| crystal | space group | case | functional | remark | result | experiment |
|---|---|---|---|---|---|---|
| Pb6CdS7 | I4/mmm | - | PBEsol | - | computed Eg (direct) 0.463 eV | - |
| Pd5Au2Cu | I4/mmm | uniaxial [100] strain of +2.25% | r²SCAN | - | density of states within about 0.2 eV of the Fermi energy 0.936 states/eV per atom; strain energy Es 2.983 meV per atom; uniaxial tensile stress (negative in compression) 2.566 GPa | - |
| Mg5Pd4Fe | P4/mmm | - | MACE-MPA-0 (machine-learned potential) | doubtful: it relaxed to a cell whose proportions differ from the given one's by over 8%; without LO-TO splitting | maximum zone-center phonon frequency (no LO-TO splitting) 280 cm^-1 | - |
| PbSnSe2 | Amm2 | under uniaxial strain of +2% in the [010] direction, other dimensions fixed | rev-vdW-DF2 | - | strain energy Es 2.514 meV per atom; uniaxial tensile stress (negative in compression) 1.564 GPa | - |
| Ca2ZnSn2 | C2/m | - | rVV10 | - | density of states within about 0.2 eV of the Fermi energy 0.306 states/eV per atom | - |
| RuRh2In3 | P4/mmm | - | vdW-DF2 | - | density of states within about 0.2 eV of the Fermi energy 0.355 states/eV per atom | - |
| Zn3STe2 | P3m1 | under uniaxial strain of +1% in the [1-100] direction, other dimensions fixed | PBEsol | doubtful: the gap is so narrow that the bands may be inverted | mh* (harmonic average over directions) 0.224 m0 | - |
| C9H5N | P-1 | under biaxial strain of +1.5% in the (001) plane, other dimensions fixed | r2SCANh | doubtful: a control may not isolate what it is meant to, or may not be quite as described | computed band gap 3.69 eV | - |
| Ir3Fe | Cmcm | +2% biaxial strain in the (001) plane, other dimensions held | PBEsol | - | ⟨dNN⟩ 2.639 Å; distance from iridium to the closest atom in its first coordination shell 2.637 Å; longest center-to-vertex distance in the Ir coordination polyhedron 2.802 Å | - |
| Na8Mo2N4SO3 | P1 | under an applied pressure of 5 GPa | r²SCAN | - | lattice parameter a 5.978 Å; unit cell dimension b 5.954 Å; lattice constant c 8.401 Å; crystal density 3.230 g/cm^3; ⟨dNN⟩ 2.043 Å; distance from oxygen to the closest atom in its first coordination shell 1.854 Å | - |
| TaW2N3 | R32 | - | PET-MAD-S 1.6 (machine-learned potential) | - | incompressibility 312 GPa | - |
| Hg2Al3 | P-3m1 | - | PET-OMAD-S (machine-learned potential) | - | elastic tensor component C11 62.22 GPa; elastic tensor component C12 70.01 GPa; elastic tensor component C13 52.71 GPa; elastic tensor component C33 81.88 GPa; elastic tensor component C44 1.38 GPa | - |
| LuVNO | P4/mmm | under biaxial strain of +4.5% in the (001) plane, other dimensions fixed | PBEsol | - | net magnetic moment μ 0.00 μB/atom | - |
| V9Nb4 | R-3m | - | HSE06 | - | computed band gap 0.00 eV | - |
| Ca2LuSbO6 | C2/m | - | PBEsol | - | mh* (harmonic average over directions) 1.634 m0; median optical excitation energy 8.492 eV | - |
| In4Al2NAs5 | P3m1 | under biaxial strain of -3% in the (0001) plane, other dimensions fixed | N12 | - | strain energy Es 22.30 meV per atom; mean biaxial stress (tension positive) -5.194 GPa | - |
| Ca3W2N6 | I4/mmm | - | r²SCAN | - | lattice parameter a 3.893 Å; lattice constant c 19.73 Å; crystal density 6.351 g/cm^3; ⟨dNN⟩ 2.051 Å; distance from tungsten to the closest atom in its first coordination shell 1.813 Å; longest center-to-vertex distance in the W coordination polyhedron 1.988 Å | - |
| copper indium diselenide | R-3m | - | r²SCAN | - | computed band gap 0.00 eV | CuInSe2 (chalcopyrite, I-42d): band gap = 1.04 eV (single crystal, 300 K, spectroscopic ellipsometry) |
| TaRuCo2 | I4/mmm | - | SevenNet-0 (machine-learned potential) | - | average volume per atom 12.9 A^3/atom | - |
| FeCo2Pb | Fm-3m | - | r²SCAN | - | average volume per atom 14.0 A^3/atom | - |
| copper aluminum disulfide | P1 | - | LDA | doubtful: it includes the strain energy of another functional's geometry | energy per atom referenced to the I-42d atomic arrangement 55.42 meV per atom | - |
| Pt5S | C2/m | - | PBEsol | - | crystal density 18.21 g/cm^3; ⟨dNN⟩ 2.415 Å; lattice parameter a 9.283 Å; unit cell dimension b 3.424 Å; lattice constant c 6.962 Å; conventional unit cell angle β 123.9 ° | - |
| ordered In0.6Al0.4As | R3m | cell parameters taken from In3Al2Sb5 | r²SCAN | - | spectral reflectance at 589 nm 41.15 %; n at 589 nm 3.607; extinction coefficient k at 589 nm 1.814; n at 193 nm 0.956; extinction coefficient k at 193 nm 2.050 | - |
| NbNi | Pmma | - | vdW-DF-C09 | doubtful: it includes the strain energy of another functional's geometry | formation energy per atom -0.16 eV per atom | NbNi (phase not stated): formation enthalpy = -45.2 kJ/mol |
| palmierite-type Ba3Nb2O8 | - | -1% biaxial strain parallel to (0001) | PBEsol | - | average volume per atom 16.7 A^3/atom | unstrained Ba3Nb2O8 (R-3m): volume = 17.29 Å³/atom (diffraction) |
| Mn5B2 | C2/c | - | PBEsol | - | average volume per atom 9.1 A^3/atom | - |
| NbWB2 | Amm2 | - | OFR2 | - | formation energy per atom -0.62 eV per atom | - |
| SrPdSb2O6 | R3 | - | r²SCAN | - | average volume per atom 15.3 A^3/atom | - |
| titanium dioxide-B | - | uniaxial [100] strain of -1% | PBEsol | - | mh* (harmonic average over directions) 3.728 m0; strain energy Es 0.874 meV per atom; uniaxial tensile stress (negative in compression) -2.096 GPa | unstrained TiO2 (anatase, I41/amd): hole mass = 0.8 m_e (298 K) |
| CuCNS | P63mc | -3% uniaxial strain along [11-20] | PBEsol | - | mh* (harmonic average over directions) 0.772 m0; strain energy Es 1.874 meV per atom; uniaxial tensile stress (negative in compression) -1.133 GPa | - |
| C28H12F4N4O2S2 | P-1 | - | GW (G0W0 from r2SCAN) | - | computed Eg (direct) 1.437 eV | - |
| Fe2NiZnN | P4/mmm | - | SOGGA | - | formation energy per atom -0.23 eV per atom | - |